{"formula": "Ni21Sn2B20", "sg": "I4/mmm", "xc": "r²SCAN", "net spin moment [μB/atom]": 0.00}
{"formula": "RbMg6(BF4)F12", "sg": "P2_1/m", "xc": "HSE06", "calculated smallest direct gap [eV]": 9.05}
{"formula": "BaSr5V2O8(AsO4)2", "sg": "P-1", "xc": "r²SCAN", "elastic shear modulus [GPa]": 41, "Young's modulus [GPa]": 105}
{"formula": "Sr2Si5N8", "sg": "Pnma", "xc": "an estimate of Ce³⁺'s light (PBEsol ΔSCF and a learned potential's force constants)", "estimated Ce³⁺ Stokes shift [eV]": 0.39, "est. emission FWHM per band (Ce³⁺ doublet, 300 K) [meV]": 252}
{"formula": "Cs2CuAlCl6", "sg": "P-1", "xc": "HSE06", "calculated smallest direct gap [eV]": 4.86, "calculated SOC-corrected band gap [eV]": 4.74, "crystal density [g/cc]": 2.67, "energy relative to the most stable decomposition products [meV per atom]": 10}
{"formula": "InAlP2", "sg": "Pna2_1", "xc": "r²SCAN+rVV10", "formation energy [eV/atom]": -0.54}
{"formula": "SmRh2Ge2", "sg": "P4/nmm", "case": "(112) surface", "xc": "r²SCAN", "work function φ [eV]": 4.12}
{"formula": "InAl2As3", "sg": "Cc", "xc": "HSE06+D3", "formation energy [eV/atom]": -0.46}
{"formula": "NbPtAl", "sg": "P6_3/mmc", "xc": "r²SCAN", "crystal density [g/cc]": 11.04, "energy relative to the most stable decomposition products [meV per atom]": 59, "cohesive energy Ec [eV/atom]": 5.98, "DOS at EF [per eV per atom]": 0.61}
{"formula": "KBe6I13", "sg": "R-3", "case": "(11-20) surface", "xc": "r²SCAN+rVV10", "surface formation energy [J/m²]": 0.20}
{"formula": "KNaNiP2", "sg": "Fmmm", "xc": "r²SCAN", "formation energy [eV/atom]": -0.32}
{"formula": "CdZn4Te5", "sg": "R3m", "xc": "r²SCAN+rVV10", "formation energy [eV/atom]": -0.52}